Calculated properties

WTa2 in Fd-3m; DFT-PBE; volume per atom 18.1 Å³ per atom
cubic SrGeO3; PBE0; DFT-PBE0 energy gap Eg 2.84 eV [experimental value: band gap 2.7 eV (cubic perovskite)]
Cr2CuRbO8 in C2/m; DFT-r2SCAN (remark: the magnetic order is undecided); total magnetic moment per atom 0.17 Bohr magnetons per atom
BaPbHgF6 in Imm2; DFT-r2SCAN; crystallographic density Dx 7.14 g/cm³; formation energy ΔEcp relative to the most competing phases 18 meV atom⁻¹; cohesive energy of the solid 3.95 eV atom⁻¹
Au3Fe in P4/mmm; DFT-r2SCAN; total magnetic moment per atom 0.00 Bohr magnetons per atom [experimental value: Au3Fe (alloy, Fm-3m): saturation moment per atom 0.725 μB]
V2Rb7Cl4F7 in I4/mmm; r2SCAN+U; theoretical smallest direct gap 2.75 eV
CaCoO5As in P-1, no spin; DFT-r2SCAN; volume per atom 11.1 Å³ per atom
MoZnO4 in P3121; DFT-HSE06; theoretical smallest direct gap 5.63 eV [experimental value: MoZnO4 (wolframite, P2/c): band gap 3.22 eV]
WPdBa2O6 in Fm-3m; r2SCAN+U; maximum local magnetic moment 1.27 μB; spontaneous magnetization 0.00 T; E(lowest non-FM order) − E(FM) -95 meV per magnetic atom
MnO2 in Pbcn; DFT-r2SCAN; theoretical smallest direct gap 1.02 eV [experimental value: MnO2 (β, P42/mnm): band gap 0.26 eV]
2H-TaTe2 in P63/mmc; rev-vdW-DF2; volume per atom 26.4 Å³ per atom [experimental value: TaTe2 (C2/m): volume 26.32 Å³/atom (diffraction)]
NbCs2F6 in C2/m; DFT-PBE; heat of formation -3.00 eV atom⁻¹
ordered BaHf0.5Ti0.5O3 in Fm-3m; r2SCAN, harmonic; minimum optical phonon frequency at q = 0 (r2SCAN, imaginary given as negative) 123 cm^-1; max. phonon frequency at q = 0 (r2SCAN, without NAC) 786 cm^-1; r2SCAN frequency of the softest cell-doubling mode (imaginary shown as negative) 90 cm^-1; softest unstable phonon frequency calculated with the r2SCAN functional (negative, or 0 if there is none) 0 cm^-1; maximum phonon energy ħω_max (r²SCAN) 786 cm^-1; average phonon frequency (r2SCAN) 296 cm^-1
PdAg2I6 in P-31m; DFT-HSE06; theoretical smallest direct gap 0.57 eV
Ir2Ca2Si in C2/c; DFT-r2SCAN; compression modulus 106 GPa
RhC4N3 in Fmmm; r2SCAN+rVV10; crystallographic density Dx 2.88 g/cm³; formation energy ΔEcp relative to the most competing phases 596 meV atom⁻¹; cohesive energy of the solid 5.80 eV atom⁻¹
Ra4Sr2Bi2O11 in C2; DFT-r2SCAN; total magnetic moment per atom 0.00 Bohr magnetons per atom
BaBOF3 in P21; DFT-r2SCAN; volume per atom 12.8 Å³ per atom [experimental value: BaBOF3 (Pnma): volume 14.17 Å³/atom (diffraction)]
MnNaO2 in I41/amd; r2SCAN+U; crystallographic density Dx 4.29 g/cm³ [experimental value: MnNaO2 (β, Pmmn): density 4.2 g/cm³]
Ag5Cl7 in P-1; DFT-HSE06; crystallographic density Dx 4.27 g/cm³; formation energy ΔEcp relative to the most competing phases 37 meV atom⁻¹
SrBiO2Cl in Cmcm; an optimally tuned hybrid with spin-orbit coupling; theoretical band gap 4.90 eV [experimental value: band gap 3.5 eV (powder)]
Ni2UH6 in P6/mmm, no spin; DFT-r2SCAN; crystallographic density Dx 9.20 g/cm³; cohesive energy of the solid 3.37 eV atom⁻¹; DOS at EF 0.803 per eV per atom
NaCu2F6 in P41; DFT-r2SCAN; total magnetic moment per atom 0.00 Bohr magnetons per atom
MnAl2Te4 in Amm2; DFT-r2SCAN; theoretical band gap 0.78 eV
ArCsZnCl3 in P21; DFT-HSE06; theoretical band gap 6.13 eV
B20 MnSi in P213; DFT-PBE; rigidity modulus 143 GPa; Young's modulus 349 GPa
ZrH2Si2O5 in C2; r2SCAN+D4; static dielectric constant 5.3
SiC2F5 in P-1; r2SCAN+rVV10; compression modulus 27 GPa
AuSiP in P213; DFT-HSE06; theoretical smallest direct gap 1.51 eV
YTeCl in Pmmn, (001) surface; r2SCAN+rVV10; VBM depth below vacuum 5.56 eV
Al9Ni2Nb2Hf6 in P-6m2; DFT-r2SCAN; crystallographic density Dx 8.45 g/cm³; cohesive energy of the solid 5.36 eV atom⁻¹; DOS at EF 0.64 per eV per atom
CrRbI3 in P-1; r2SCAN+rVV10; formation energy ΔEcp relative to the most competing phases 33 meV atom⁻¹